{"compound": "SnPdCa", "space_group": "P4/nmm", "method": "HSE06 hybrid DFT", "bulk modulus [GPa]": 54}
{"compound": "Al3PtLa2CaGe2", "space_group": "Amm2", "method": "MS-PBEl", "DOS near E_F (about ±0.2 eV) [states/eV per atom]": 0.424}
{"compound": "PbSrBa2Se4", "space_group": "P2/m", "system": "+1.5% (001) biaxial strain", "method": "r2SCAN meta-GGA", "a-axis lattice constant [Å]": 7.988, "unit-cell parameter b [Å]": 4.624, "cell parameter along the c axis [Å]": 7.808, "ρ [g/cm³]": 5.426, "average nearest-neighbor distance [Å]": 3.203, "shortest Ba nearest-neighbour distance [Å]": 3.293}
{"compound": "Mo3Rh2Co", "space_group": "P-6m2", "system": "at 2 GPa", "method": "PBEsol+SOC", "magnetic moment per atom [μB/atom]": 0.07}
{"compound": "MoTiTaS6", "space_group": "P3m1", "method": "HSE06+D3(BJ)", "DOS near E_F (about ±0.2 eV) [states/eV per atom]": 0.198}
{"compound": "SeOF2", "space_group": "P1", "method": "rVV10", "average volume per atom [Å3/atom]": 16.8, "experiment": "SeOF2 (Pca21): volume = 16.44 Å³/atom (diffraction)"}
{"compound": "Al4Ga4P3As5", "space_group": "Cm", "system": "at the lattice parameters of In4Al4P3As5", "method": "PBE0", "computed electronic band gap [eV]": 2.09}
{"compound": "HgMg2O3", "space_group": "Cmcm", "method": "r2SCAN meta-GGA", "average volume per atom [Å3/atom]": 11.4}